| Crystal | Space group | Case | lab value | Theory | Remark | Result |
|---|---|---|---|---|---|---|
| tetragonal Sn | I4/mmm, #139 | - | Sn (I41/amd): volume 27.05 Å³/atom (diffraction) | GFN1-xTB (tight binding) | - | atomic volume 36 A^3/atom |
| monoclinic Sc$_2$In$_3$AlN$_6$ (scandium indium aluminum nitride) | Pm, #6 | uniaxial ε_[100] = +2%, ε$_⊥$ = 0 | - | DFT-r2SCAN | - | mean nearest-neighbour distance 2.230 Å; shortest N–neighbor distance in the first coordination shell 2.150 Å; largest N–ligand distance in the first coordination shell 2.401 Å |
| NaMgF3 | Pnma | +4.5% uniaxial strain along [100], other dimensions held | - | PBE+D3 | - | calculated lowest direct band-gap energy E$_{dir}$ 6.338 eV |
| trigonal Ti$_3$Ta$_5$C$_4$ (titanium tantalum carbide) | P3m1, #156 | - | - | PET-OMat-S (machine-learned potential) | without LO-TO splitting | highest-frequency Γ mode without LO–TO splitting 653 1/cm |
| TaNbC2 | P4/mmm | - | - | DFT-PBE | - | atomic volume 11 A^3/atom |
| CoNi2Pt | P2/m | on the lattice of CoNi2Cu | - | DFT-r2SCAN | - | DOS near E$_F$ (about ±0.2 eV) 0.901 states/eV per atom; mean magnitude of the group velocity on the Fermi surface 3.451 10⁵ m/s; degree of spin polarisation around E$_F$ -67.51 %; largest local magnetic moment (spin contribution) 1.834 Bohr magnetons |
| purple plague (Al$_2$Au) | - | under uniaxial strain of -1.5% in the [001] direction | - | DFT-PBE | without LO-TO splitting | highest-frequency Γ mode without LO–TO splitting 271 1/cm |
| orthorhombic ordered W$_{0.5}$Mo$_{0.5}$N | Imm2, #44 | under uniaxial strain of -0.5% in the [100] direction | - | DFT-r2SCAN | - | atomic volume 10 A^3/atom |
| trigonal ordered Si$_{0.5}$Sn$_{0.5}$ | P-3m1, #164 | - | - | PET-MAD-S 1.6 (machine-learned potential) | - | atomic volume 27 A^3/atom |
| monoclinic AgIn intermetallic | C2/m, #12 | - | - | SCAN | doubtful: it includes the strain energy of another functional's geometry | E − E(R-3m ordering) -10.84 meV/atom |
| orthorhombic Cu$_2$Sb$_3$Sn | Amm2, #38 | external pressure of 1.5 GPa | - | DFT (LDA) | - | calculated energy gap 0.0 eV |
| monoclinic In$_4$P$_2$AsSb | Pm, #6 | under uniaxial strain of +1.5% in the [001] direction | - | DFT-r2SCAN | - | E$_{strain}$ 1.568 meV/atom; σ (uniaxial, tension positive) 1.182 GPa |
| cubic MgIn$_3$ intermetallic | Pm-3m, #221 | - | - | MACE-MPA-0 (machine-learned potential) | - | lowest q = 0 optical phonon frequency ν$_{opt}$ (minus sign if imaginary) 62.93 1/cm |
| F12 Li2 Ti1 W1 | R-3m | -1.5% biaxial strain in the (0001) plane | - | PBE+D3(BJ) | - | a-axis lattice constant 5.646 Å; c-axis length 27.07 Å; crystal density 3.157 g/cm³; mean nearest-neighbour distance 1.826 Å; shortest F–neighbor distance in the first coordination shell 1.788 Å; largest F–ligand distance in the first coordination shell 1.880 Å |
| orthorhombic Al$_2$Nb$_2$CN$_3$ | Cmmm, #65 | - | - | PET-MAD-S 1.6 (machine-learned potential) | - | atomic volume 10 A^3/atom |
| monoclinic AgH$_4$GaO$_4$ | P2/m, #10 | - | - | PBE+D3(BJ) | - | hole eff. mass (directional harmonic avg.) 2.529 mₑ |
| VSe2 | P-3m1 | - | a = 3.353, c = 6.101 Å (CdI2 type) | PBE+D3(BJ) | - | a-axis lattice constant 3.295 Å; c-axis length 5.986 Å; crystal density 6.164 g/cm³; mean nearest-neighbour distance 2.469 Å; minimum V–neighbor distance d$_{min}$ 2.469 Å |
| Hf3Zr2S10 | C2/m | -1% uniaxial strain along [010] | - | PBE+D3(BJ) | - | a-axis lattice constant 31.34 Å; cell parameter along the b axis 3.578 Å; c-axis length 5.748 Å; crystal density 5.352 g/cm³; mean nearest-neighbour distance 2.535 Å; shortest Zr–neighbor distance in the first coordination shell 2.549 Å |
| monoclinic Li$_2$GaAlO$_4$ (lithium gallium aluminum oxide) | Pc, #7 | under biaxial strain of +3% in the (001) plane | - | MACE-MPA-0+D3(BJ) (machine-learned potential) | - | atomic volume 11 A^3/atom |
| cubic TiC | - | under biaxial strain of +0.75% in the (001) plane | - | DFT-PBE | - | DOS near E$_F$ (about ±0.2 eV) 0.151 states/eV per atom; mean magnitude of the group velocity on the Fermi surface 5.671 10⁵ m/s; E$_{strain}$ 1.986 meV/atom; mean in-plane stress (negative in compression) 4.116 GPa |
| orthorhombic Ga$_3$InP$_3$Sb | Pmm2, #25 | under uniaxial strain of +2.4% in the [100] direction | - | DFT-r2SCAN | - | calculated energy gap 0.3 eV |
| hexagonal CuInSe$_2$ (copper indium selenide) | P6$_3$/mmc, #194 | - | CuInSe2 (I-42d): volume 24.30 Å³/atom (293 K, diffraction) | DFT-PBE | - | atomic volume 28 A^3/atom |
| orthorhombic ordered W$_{0.75}$Mo$_{0.25}$Se$_2$ | Imm2, #44 | under biaxial strain of -2.25% in the (010) plane | - | DFT-HSE06 | - | calculated lowest direct band-gap energy E$_{dir}$ 1.601 eV |
| hexagonal HfN (hafnium nitride) | P6$_3$/mmc, #194 | (0001) biaxial strain, ε$_∥$ = +1%, ε$_⊥$ = 0 | - | DFT-r2SCAN | - | DOS(E$_F$) 0.256 states/eV per atom |
| Sc4InN5 | I4/mmm | - | - | DFT-PBE | - | calculated lowest direct band-gap energy E$_{dir}$ 0.237 eV |
| tetragonal SrPbTi$_2$O$_6$ (strontium lead titanium oxide) | P4/mmm, #123 | - | - | DFT-PBEsol | - | formation enthalpy -2.8 eV/atom |
| tetragonal FeCo$_2$Ni$_2$ intermetallic | I4/mmm, #139 | - | - | WC | - | total magnetic moment per atom 1.5 Bohr magnetons per atom |
| hexagonal ordered Sn$_{0.75}$Si$_{0.25}$ | P-6m2, #187 | - | - | PET-MAD-S 1.6 (machine-learned potential) | - | formation enthalpy 0.1 eV/atom |
| ordered W$_{0.5}$Mo$_{0.5}$S$_2$ | - | atomically thin sheet | - | DFT (LDA) | - | CBM depth below vacuum 4.4 eV |
| hexagonal HfNbN$_2$ (hafnium niobium nitride) | P-6m2, #187 | - | - | DFT-PBEsol | without LO-TO splitting | highest-frequency Γ mode without LO–TO splitting 652 1/cm |
| HfTi2VO8 | Pmmm | -2% uniaxial strain along [001] | - | DFT-PBE | - | largest O–ligand distance in the first coordination shell 2.055 Å; average lateral strain 0.274 % |
| Sc2ZrN2S2 | P-6m2 | - | - | MACE-MPA-0 (machine-learned potential) | - | atomic volume 17 A^3/atom |